DFT results

Mg2Pb (space group P-62m, No. 189) / DFT (r2SCAN) / V/N 24.6 Å³ per atom; vs observed: Mg2Pb (Fm-3m): volume 26.62 Å³/atom (diffraction)
Ra10(PO4)6S (space group P-3, No. 147) / DFT (r2SCAN) / V/N 18.4 Å³ per atom
LaSc2O4 (space group Cmcm) / DFT (r2SCAN) / V/N 12.7 Å³ per atom
BaCuScS3 (space group Cmcm) / hybrid DFT (HSE06) / V/N 21.4 Å³ per atom
Sc5SiTe4 (space group I4/m, No. 87) / DFT (r2SCAN) / V/N 24.7 Å³ per atom
Tl2Cu3GaSe4 (space group C222) / r2SCAN+rVV10 / V/N 21.6 Å³ per atom
SrNiSi (space group P-6m2, No. 187) / DFT (r2SCAN) / V/N 21.5 Å³ per atom
YCoO3 (space group Pnma) / r2SCAN+U / V/N 10.2 Å³ per atom
InAlO2 (space group Pna21) / r2SCAN+rVV10 / V/N 15.9 Å³ per atom
ThSbTe (space group P4/nmm, No. 129) / DFT (r2SCAN) / V/N 30.3 Å³ per atom
vasilite (Pd16S7) / DFT (r2SCAN) / V/N 15.8 Å³ per atom; vs observed: volume 15.48 Å³/atom (diffraction)
Ga4SbSe3 (space group I4/mmm, No. 139) / r2SCAN+rVV10 / V/N 21.0 Å³ per atom